{"compound": "tetrataenite (NiFe)", "method": "PBE", "cell volume per atom [Å³ per atom]": 11.4, "experimental value": "volume = 11.49 Å³/atom (diffraction)"}
{"compound": "strontium calcium titanium oxide SrCaTi2O6", "space_group": "Cmcm", "system": "+2% isotropic strain within the (001) plane", "method": "rigid-ion Morse (force field)", "cell volume per atom [Å³ per atom]": 11.9}
{"compound": "FeB-type TiSi", "space_group": "Pnma", "method": "PBEsol", "cell volume per atom [Å³ per atom]": 14.5}
{"compound": "KNbO3", "space_group": "Pm-3m", "method": "optB88-vdW", "cell volume per atom [Å³ per atom]": 13.0, "experimental value": "KNbO3 (P4mm): volume = 12.98 Å³/atom (diffraction)"}